Simulation summary

AlZr4As [#107]
functional: r²SCAN
cell volume per atom: 20.3 Å^3/atom

Cr5Rb6S8 [#107]
functional: r²SCAN
cell volume per atom: 27.6 Å^3/atom

TlCoFeAs2 [#129]
functional: r²SCAN
cell volume per atom: 20.2 Å^3/atom

Rh4IrB4 [P63/mmc]
functional: r²SCAN
cell volume per atom: 10.8 Å^3/atom

IrBiBa2O6 [#148]
functional: PBE
cell volume per atom: 15.7 Å^3/atom

Li2CuC3N3 [#8]
functional: r²SCAN
cell volume per atom: 13.0 Å^3/atom

Ag2Cr2O7 [P-1]
functional: r2SCAN+U
cell volume per atom: 13.9 Å^3/atom
observed: volume = 13.74 Å³/atom (diffraction)

Ga2BaSe4 [#97]
functional: r2SCAN+rVV10
cell volume per atom: 28.5 Å^3/atom

SiPS2 [P2/m]
functional: r2SCAN+rVV10
cell volume per atom: 23.2 Å^3/atom

NbInS2 [#187]
functional: r²SCAN
cell volume per atom: 20.2 Å^3/atom

FeCaO2 [#123]
functional: r²SCAN
cell volume per atom: 12.2 Å^3/atom
observed: volume = 12.69 Å³/atom (diffraction)

Ga3S3Br2Cl [P21]
functional: PBE
cell volume per atom: 36.2 Å^3/atom

ZrCuTlTe3 [#63]
functional: r2SCAN+rVV10
cell volume per atom: 27.9 Å^3/atom

Cr3C [#62]
functional: r²SCAN
cell volume per atom: 9.7 Å^3/atom

Au3NaSi [#166]
functional: r²SCAN
cell volume per atom: 24.1 Å^3/atom
observed: Au3NaSi (Pa-3): volume = 17.72 Å³/atom (diffraction)

ThMn2Si4O12 [#125]
functional: r2SCAN+U+rVV10
cell volume per atom: 11.8 Å^3/atom

LiNi3B2 [Cccm]
functional: PBE
cell volume per atom: 9.8 Å^3/atom

GaCdPt [#129]
functional: r²SCAN
cell volume per atom: 19.4 Å^3/atom

Rh7Mg4P6 [#229]
functional: r²SCAN
cell volume per atom: 14.2 Å^3/atom
observed: volume = 14.18 Å³/atom (diffraction)

ReTaTe4 [#59]
functional: r2SCAN+rVV10
cell volume per atom: 26.1 Å^3/atom

Mn2BaGe2 [#139]
functional: r²SCAN
cell volume per atom: 21.9 Å^3/atom

Mo2Cs3Br9 [#164]
functional: r2SCAN+U
cell volume per atom: 34.7 Å^3/atom
observed: Mo2Cs3Br9 (P63/mmc): volume = 33.06 Å³/atom (diffraction)

CuBa2KO2Cl3 [#123]
functional: r²SCAN
cell volume per atom: 23.2 Å^3/atom

Os4ThBaP4 [#123]
functional: r²SCAN
cell volume per atom: 18.7 Å^3/atom